Computed values

r2SCAN gives KBiO2 (R-3m) a calculated band gap of 1.18 eV.

HSE06@PBE predicts that K2NiF4-type HfSr2O4 has a calculated band gap of 5.36 eV.

LDA gives Tl3AsO3 (R3m) a calculated band gap of 1.18 eV.

HSE06 predicts that SbI3 (P-31m) has a calculated band gap of 2.24 eV. Experimentally, SbI3 (R-3) has a band gap of 2.3 eV.

PBE gives MgGeSb2 (Pna21) a calculated band gap of 0.39 eV.

HSE06@PBE gives GaIn5As2P4 (P1) (-3% uniaxial strain along [010]) a calculated band gap of 1.08 eV.

GW (G0W0@LDA) gives tetragonal TiPbO3 (P4mm) (+4.5% uniaxial strain along [110]) a calculated band gap of 2.98 eV.

r2SCAN gives ordered W0.5Mo0.5N (Pmc21) (-1.5% biaxial strain in the (100) plane) a calculated band gap of 0.00 eV.

TPSS predicts that V3S2 (R32) has a calculated band gap of 0.00 eV.

r2SCAN predicts that PdFeAs2Se2 (P21) (at 10 GPa) has a calculated band gap of 0.52 eV.

SCAN gives Ti2TaNbW4 (P2/m) a calculated band gap of 0.00 eV.

r2SCAN gives Heusler MnPd2Ge (Fm-3m) a calculated band gap of 0.00 eV.

HSE06 gives Mo2WO9 (P-3m1) (at 5 GPa) a calculated band gap of 1.10 eV.

HSE06@PBE gives BaLiF3 (Pm-3m) a calculated band gap of 8.80 eV. When BaLiF3 (Pm-3m) is measured, the optical gap is 10.08 eV (single crystal, VUV absorption edge).

HSE03 predicts that zincochromite (Cr2ZnO4) (spins ferromagnetic) has a calculated band gap of 3.81 eV.

PBE0@PBE gives ordered ZnS0.75Se0.25 (P3m1) (-1% biaxial strain in the (0001) plane) a calculated band gap of 3.21 eV.

PBE0 gives AlBNSb (P-6m2) a calculated band gap of 0.73 eV.

HSE06@PBE gives 2H-WSe2 (+1% biaxial strain in the (0001) plane) a calculated band gap of 1.25 eV. Measurements on unstrained WSe2 (2H, P63/mmc) find a band gap of 1.2 eV.

BLYP gives Sn3Ge3N8 (Pm) (+1.5% biaxial strain in the (001) plane) a calculated band gap of 0.75 eV.

LDA predicts that ordered Ga0.75Al0.25N (Pm) (at 16 GPa) has a calculated band gap of 3.08 eV. Experimentally, Ga0.75Al0.25N (alloy, amorphous) has an optical gap of 4.1 eV (film, from transmission cutoff near 300 nm, UV-visible transmission).

HSE06 gives Ru2LaLiO6 (P4/mmm) (at 20 GPa) a calculated band gap of 0.00 eV.

HSE03 predicts that YSc2In3N6 (C2/m) has a calculated band gap of 2.78 eV.

HSE06 gives KAgO (R3m) a calculated band gap of 0.00 eV.

PBEsol predicts that SnBaCO (P3m1) (at 3 GPa) has a calculated band gap of 0.24 eV.

r2SCAN predicts that Mg3FeS8 (R-3) (-1.5% biaxial strain in the (11-20) plane) has a calculated band gap of 0.91 eV.

RPBE+D3 predicts that SrSbSe2F (P4/nmm) (-1.2% biaxial strain in the (001) plane) has a calculated band gap of 0.00 eV.

r2SCAN predicts that Mn3C (Pnma) has a calculated band gap of 0.00 eV.

HSE06 gives Al2GaPAs2 (Cm) (-1.5% biaxial strain in the (001) plane) a calculated band gap of 1.95 eV.

HSE06@PBE predicts that AlGaO3 (R-3) (+1.5% biaxial strain in the (0001) plane) has a calculated band gap of 5.14 eV. As measured, AlGaO3 (alloy, R-3c) has a band gap of 6.45 eV (film, XPS energy-loss onset).

LDA predicts that Zr6CN3 (R3) (+1.5% uniaxial strain along [0001]) has a calculated band gap of 0.00 eV.

PBE gives NiAgLiTe2 (C2/m) a calculated band gap of 0.00 eV.

PBE0@PBE gives Ba2BiTaO6 (R-3) a calculated band gap of 4.40 eV. Measurements on Ba2BiTaO6 (R-3) find a band gap of 3.2 eV (film, 40 nm, optical absorption).